DFT results

Formula; Symmetry; System; Theory; Computed band gap [eV]; measured
tetragonal TiNbSb (1 0 0); #107; 8.8 Å thin film; vdW-DF3-opt2; 0.00; -
zinc-blende aluminum arsenide (1 1 0); #216; 12.1 Å thin film; HSE06@PBE; 1.70; bulk AlAs (cubic, F-43m): band gap 2.16 eV (indirect)
LiO; Pnma; -; rVV10; 2.30; LiO (P63/mmc): optical gap 3.0 eV (powder, 295 K, UV/Vis diffuse reflectance)
rhombohedral magnesium orthovanadate (0001); #166; 4.6 Å thin film; HSEsol; 1.61; bulk Mg3V2O8 (Cmce): optical gap 3.85 eV (fundamental absorption boundary, optical absorption)
orthorhombic VAlF5 (0 0 1); #71; 11.3 Å thin film; HSE06 hybrid DFT; 3.35; -
orthorhombic ZrNb2C2 (1 0 0); #71; 6.4 Å thin film; HSEsol; 0.00; -
orthorhombic silicon monotelluride; #36; 2D sheet, 2-layer stack; HSE06+D3; 1.16; bulk SiTe (amorphous): optical gap 1.24 eV (mobility edge to mobility edge transition, pump-probe reflectivity)
SrIn2N2; P63/mmc; (11-20) surface, 7.0 Å film; HSE06 hybrid DFT; 1.00; -
monoclinic CoMnS3 (0 1 0); #11; 9.8 Å thin film; HISS; 0.00; -
cubic cesium hexachloroselenate (1 1 0); #225; 14.5 Å thin film; optB88-vdW; 2.73; -
orthorhombic Ag2TeS2Se (0 1 0); #36; 4.2 Å thin film; HISS; 2.35; -
orthorhombic Sc3Ru2Co (0 1 0); #65; 19.9 Å thin film; HSE06 hybrid DFT; 0.00; -
tetragonal Sc2MoMn (1 1 0); #99; 4.3 Å thin film; HISS; 0.00; -
Ba2Pt2Al; R-3m; (11-20) surface, 8.7 Å film; HISS; 0.00; -
cubic BaRa3Te4; #221; -; r²SCAN+rVV10; 2.09; -
tetragonal Mg4Ag5Bi (1 1 0); #123; 4.8 Å thin film; HSE06 hybrid DFT; 0.00; -